DFT results

Measurements on BiSCl (SbSI type, Pnma) find a band gap of 1.89 eV.
Task: estimate the vdW-DF3-opt1 result for BiSCl (bismuth sulfide chloride) (space group P3m1).
Answer: theoretical bandgap 1.52 eV

Q: What does mBEEF give for Cu2ZnSnS4 (copper zinc tin sulfide) (space group I-4)?
A: The theoretical bandgap is 0.52 eV.

Q: What does rev-vdW-DF2 give for V4MoAl (space group P4/mmm)?
A: The theoretical bandgap is 0.00 eV.

Q: What does HSE12 give for PbSO (space group P2_12_12)?
A: The theoretical bandgap is 0.00 eV.

Q: What does DFT-HSE06 give for Mg2HfO4 (space group Fd-3m) (pressurized to 12 GPa)?
A: The theoretical bandgap is 6.42 eV.

Task: estimate the AM05 result for La8AgAuAl2 (space group I4/mmm) ([100], [001] shear strain component = +3%).
Answer: theoretical bandgap 0.00 eV

Task: estimate the DFT (LDA) result for BaSrPtGa (space group R3m) (remark: doubtful: it relaxed to a cell whose proportions differ from the given one's by over 8%).
Answer: theoretical bandgap 0.00 eV

In experiments on unstrained AgAlO2 (3-layer polytype, R-3m), the band gap is 3.2 eV (powder, diffuse reflectance).
Q: What does DFT-HSE06 give for delafossite silver aluminum oxide (space group R-3m) ((0001) biaxial strain, ε = -0.8%)?
A: The theoretical bandgap is 2.82 eV.

Q: What does DFT-HSE06 give for Al3Ni2 (space group Immm) (remark: doubtful: it relaxed to a cell whose proportions differ from the given one's by over 8%)?
A: The theoretical bandgap is 0.00 eV.

Q: What does HSE12 give for Sc4Au4Sn3Ge (space group P-43m)?
A: The theoretical bandgap is 0.46 eV.

Task: estimate the DFT-HSE06 result for La3Zn (space group P4/mmm).
Answer: theoretical bandgap 0.00 eV

Task: estimate the GW (G0W0 from r2SCAN) result for HfVI6 (space group C2/m) ((0001) biaxial strain, ε = +1.5%).
Answer: theoretical bandgap 2.07 eV